DFT results

We ran BLYP on orthorhombic sodium lithium oxide NaLi$_2$O$_9$ [Imm2, #44] and found that its volume is 11 Å^3/atom.
When trigonal yttrium scandium aluminum nitride YScAlN$_3$ [P3m1, #156] (+2% uniaxial strain along [0001]) is calculated with PET-OMat-S (machine-learned potential), the volume is 12 Å^3/atom.
When tetragonal Ba$_2$InO$_3$Br [P4/nmm, #129] (+1% biaxial strain in the (001) plane) is calculated with r2SCAN meta-GGA, the volume is 20 Å^3/atom.
We ran MACE-MPA-0 (machine-learned potential) on tetragonal Ga$_5$NAs$_4$ [I$\bar{4}$, #82] and found that its volume is 21 Å^3/atom.
When 2H-tin disulfide is calculated with r2SCAN+rVV10, the volume is 23 Å^3/atom.
We ran MACE-MPA-0 (machine-learned potential) on orthorhombic barium copper palladium germanide Ba$_2$CuPdGe$_6$ [Amm2, #38] and found that its volume is 22 Å^3/atom.
In the lab, unstrained FePt3 (Pm-3m) shows a volume of 14.42 Å³/atom (diffraction). When L12 FePt$_3$ (-0.8% biaxial strain in the (001) plane) is calculated with PET-OMat-S (machine-learned potential) (remark: not the ground state), the volume is 15 Å^3/atom.
We ran r2SCAN meta-GGA on monoclinic Ta-Nb-Ga compound TaNbGa$_2$ [Pm, #6] and found that its volume is 16 Å^3/atom.